Simulation summary

## NaBiS2 (space group R-3m)
r²SCAN+rVV10 results
E_f: -0.90 eV atom⁻¹

## zinc tungsten nitride Zn₃WN₄ (space group #31)
DD-r²SCANH with spin-orbit coupling results
calculated energy band gap: 4.15 eV
experiment: band gap 4.0 eV (powder, diffuse reflectance)